Simulation summary

Task: estimate the DFT-r2SCAN result for Sr<sub>2</sub>PdZnAl<sub>6</sub> [R-3, no. 148].
Answer: N(E) within ~0.4 eV of E<sub>F</sub> 0.255 states/eV per atom

Q: What does DFT-PBEsol give for a neutral niobium-on-hafnium antisite defect (Nb<sub>Hf</sub>) in HfNbN<sub>2</sub> [Pbcm, no. 57] (32-site supercell, all Δμ = 0 relative to the elemental phases)?
A: The E<sub>form</sub> is 1.11 eV.

Q: What does PET-OMat-S (machine-learned potential) give for a neutral zinc vacancy defect (Vac<sub>Zn</sub>) (site 2 of 3) in Mg<sub>3</sub>Zn<sub>3</sub>S<sub>4</sub>Se<sub>2</sub> [Cm, no. 8] (36-site supercell, all Δμ = 0 relative to the elemental phases)?
A: The E<sub>form</sub> is 3.57 eV.

Q: What does DFT-HSE06 give for Fe<sub>2</sub>O<sub>3</sub> [R-3c, no. 167]?
A: The N(E) within ~0.4 eV of E<sub>F</sub> is 0.000 states/eV per atom and the maximum spin magnetic moment on a single atom is 0.954 μB.
In experiments on Fe2O3 (α, R-3c), the ordered moment is 4.9 μB (for Fe, 4.2 K).

Q: What does r2SCAN+D3(BJ) give for zirconium substituting for tin (Zr<sub>Sn</sub>) (site 1 of 2) in SnS<sub>2</sub> [R-3m, no. 166] (1 of 12 replaced)?
A: The calculated largest E<sub>g</sub> near the Fermi energy is 1.028 eV and the calculated HOMO-LUMO energy gap ΔE<sub>HL</sub> is 1.028 eV.
In the lab, undoped SnS2 (P-3m1) shows a band gap of 2.29 eV (300 K, piezoreflectance).

Q: What does DFT-PBEsol give for a (101) surface slab of Sc<sub>5</sub>Cu<sub>4</sub>Al (slab thickness ca. 13 Å, Miller indices {510} in the underlying cubic lattice, Au substitution at the outermost Cu positions)?
A: The work function Φ is 3.74 eV.

Q: What does DFT-HSE06 give for a (100) surface slab of Y<sub>4</sub>Al<sub>2</sub>O (ca. 11 Å thick, in the ordered crystal's own setting, outermost Y sites occupied by In)?
A: The work function Φ is 3.46 eV.

Q: What does DFT-PBEsol give for a (110) film of PtSi (about 8 Å thick, with Ge for the outermost Si)?
A: The ⟨d<sub>NN</sub>⟩ is 2.362 Å, the z<sub>max</sub> − z<sub>min</sub> of the atomic positions is 7.481 Å and the substituent–host nearest-neighbor distance in the film is 2.397 Å.

Q: What does DFT-r2SCAN give for a neutral N vacancy (site 1 of 3) in Hf5TiC3N3 [P3m1] (36-atom cell, from the pure elements) (remark: doubtful)?
A: The E<sub>form</sub> is 2.92 eV.

Task: estimate the mBEEF result for Sc<sub>2</sub>SbSe(11-20) [P-6m2, no. 187] (thickness t = 5.9 Å).
Answer: calculated band-gap energy 0.00 eV

Q: What does DFT-PBEsol give for BaS<sub>3</sub>(100) [Aea2, no. 41] (thickness t = 3.4 Å)?
A: The γ<sub>surf</sub> is 0.33 J/m^2.

Task: estimate the DFT (LDA) result for MnBe<sub>5</sub>Te<sub>6</sub> [Cm, no. 8].
Answer: maximum spin magnetic moment on a single atom 4.086 μB

Q: What does BEEF-vdW give for In<sub>2</sub>Ga<sub>2</sub>Se<sub>5</sub>Te [Cm, no. 8] (remark: doubtful: the gap is so narrow that the bands may be inverted)?
A: The direction-averaged hole mass m<sub>h</sub> (harmonic mean) is 0.521 m_e.

Task: estimate the SCAN+rVV10 result for nitrogen substituting for carbon (N<sub>C</sub>) (site 2 of 4) in Nb<sub>2</sub>W<sub>5</sub>C<sub>7</sub> [P-6m2, no. 187] (14.3% N-doped).
Answer: N(E) within ~0.4 eV of E<sub>F</sub> 0.262 states/eV per atom

Task: estimate the PBEsol+D4 result for an isolated sheet of NpSe<sub>3</sub> [P2<sub>1</sub>/m, no. 11] (1L nanosheet).
Answer: N(E) within ~0.2 eV of E<sub>F</sub> 1.609 states/eV per atom, spin polarization near the Fermi level 100 % and maximum spin magnetic moment on a single atom 3.180 μB

Q: What does DFT-r2SCAN give for lead substituting for titanium (Pb<sub>Ti</sub>) (site 1 of 4) in HfZr<sub>2</sub>Ti<sub>4</sub>N<sub>7</sub> [R3m, no. 160] (25% Pb-doped)?
A: The average distance from the dopant site to its 6 nearest neighbors is 3.030 Å and the lattice volume change on a per-atom basis is 15.86 %.

Task: estimate the WC result for BaSr<sub>2</sub>Pd [Cmcm, no. 63] (remark: doubtful: it includes the strain energy of another functional's geometry).
Answer: enthalpy of formation -0.33 eV atom⁻¹

Q: What does DFT-r2SCAN give for VMoN(100) [P4/nmm, no. 129] (thickness t = 4.3 Å)?
A: The ⟨d<sub>NN</sub>⟩ is 1.940 Å, the geometric slab thickness excluding atomic radii is 2.835 Å and the shortest interatomic contact is 1.867 Å.

Q: What does HSEsol give for KCuO<sub>2</sub>(100) [Cmcm, no. 63] (thickness t = 6.7 Å)?
A: The calculated band-gap energy is 2.11 eV.

Task: estimate the DFT-r2SCAN result for Br substituting for Te in a sheet of TaWS3Te (1 in 6).
Answer: N(E) within ~0.4 eV of E<sub>F</sub> 0.401 states/eV per atom

Task: estimate the DFT-PBEsol result for a (110) surface slab of Cs<sub>2</sub>LiFeCl<sub>6</sub> (approximately 14 Å thick) (remark: not the ground state).
Answer: net spin moment 0.50 Bohr magnetons per atom

Q: What does DFT-r2SCAN give for Cs<sub>2</sub>TaBr<sub>3</sub>ClI<sub>2</sub> [Fmm2, no. 42] (remark: doubtful: a missing or small moment may come from starting with too little spin, or none)?
A: The N(E) within ~0.4 eV of E<sub>F</sub> is 0.753 states/eV per atom.

Q: What does r2SCAN+rVV10 give for RhGe<sub>4</sub>(10-10) [P3<sub>1</sub>21, no. 152] (thickness t = 14.3 Å)?
A: The work function Φ is 4.58 eV.

Task: estimate the DFT (LDA) result for oxygen substituting for nitrogen (O<sub>N</sub>) (next to 6 Hf) in Hf<sub>2</sub>ZrTiN<sub>4</sub> [P3m1, no. 156] (1 of 16 replaced).
Answer: N(E) within ~0.4 eV of E<sub>F</sub> 0.307 states/eV per atom

Task: estimate the DFT-PBEsol result for Ag<sub>2</sub>TlAsS<sub>4</sub> [I222, no. 23].
Answer: direction-averaged hole mass m<sub>h</sub> (harmonic mean) 0.388 m_e

Q: What does PBEsol+DMFT give for L12 TiCo3 [Pm-3m]?
A: The max. long-lived d moment (PM state) is 0.373 μB and the maximum equal-time d-shell moment is 1.617 μB.

Task: estimate the WC result for RbScS<sub>2</sub>(11-20) [R-3m, no. 166] (thickness t = 5.7 Å).
Answer: ionization energy 3.76 eV

Task: estimate the DFT-HSE06 result for SrP<sub>2</sub>(001) [P2<sub>1</sub>/c, no. 14] (thickness t = 5.9 Å).
Answer: electron affinity (EA) 3.02 eV

Task: estimate the DFT-PBEsol result for Ca<sub>2</sub>MoN<sub>3</sub>(100) [P-1, no. 2] (thickness t = 9.8 Å).
Answer: electron affinity (EA) 2.05 eV

Q: What does rev-vdW-DF2 give for a neutral zirconium vacancy defect (Vac<sub>Zr</sub>) in MgZr<sub>2</sub>Pt<sub>2</sub> [P4/mbm, no. 127] (30-site supercell, all Δμ = 0 relative to the elemental phases) (remark: doubtful: it includes the strain energy of another functional's geometry)?
A: The E<sub>form</sub> is 3.58 eV.

Q: What does DFT-r2SCAN give for sulfur substituting for selenium (S<sub>Se</sub>) in Cu<sub>5</sub>Se<sub>2</sub>O [P2<sub>1</sub>/m, no. 11] (1 of 8 replaced)?
A: The substitutional energy is -0.24 eV.

Q: What does DFT-r2SCAN give for the (001) surface of Ni8Sb [I4/mmm] (7.2 Å film)?
A: The ⟨d<sub>NN</sub>⟩ is 2.412 Å, the geometric slab thickness excluding atomic radii is 6.169 Å and the shortest interatomic contact is 2.379 Å.